Calculated properties

We ran HSE06 on Mo<sub>3</sub>TiCu<sub>2</sub>Se<sub>8</sub> (#166) and found that its calculated E<sub>gap</sub> is 0.9 eV.

We ran r²SCAN+rVV10 on the Bi<sub>4</sub>PtRh<sub>3</sub>SrK (010) surface (#2) and found that its surface energy per unit area is 0.7 J/m^2.

When PtPdK<sub>4</sub>As<sub>4</sub> (#12) is calculated with r²SCAN+rVV10, the total magnetic moment per atom is 0.0 Bohr magnetons per atom.

We ran r2SCAN on PtGe<sub>3</sub>O<sub>8</sub> (#15) and found that its density is 7.84 g/cm3, its energy above the convex hull of competing phases is 41 meV per atom and its E<sub>coh</sub> per atom is 4.82 eV/atom.

We ran r2SCAN on IrRu<sub>2</sub>W (#63) and found that its spin polarization P of the electric current (P < 0 for minority spin) is 0.00 %, its lowest plasma frequency ω<sub>p</sub> along any direction is 4.75 eV, its largest principal value of the plasma frequency tensor is 4.84 eV, its ρ<sub>0λ</sub> is 10.8 10⁻¹⁶ Ω m², its ρλ figure of merit along the optimum axis is 10.3 10⁻¹⁶ Ω m² and its resistivity times electron mean free path along the axis where the product is largest is 11.2 10⁻¹⁶ Ω m².

We ran r2SCAN on AgF<sub>3</sub> (#14) and found that its average volume per atom is 14 Å³/atom.

We ran r²SCAN+U, scaled to measurement on SrIF (P4/nmm) and found that its r²SCAN+U emission energy E<sub>em</sub> of Mn²⁺ is 1.97 eV.

In the lab, SnTe (Fm-3m) shows a formation enthalpy of -60.6 kJ/mol (give or take 0.043, at 298 K, by mass spectrometry of the vapour). We ran r²SCAN+rVV10 on SnTe (Pnma) and found that its E<sub>form</sub> is -0.3 eV/atom.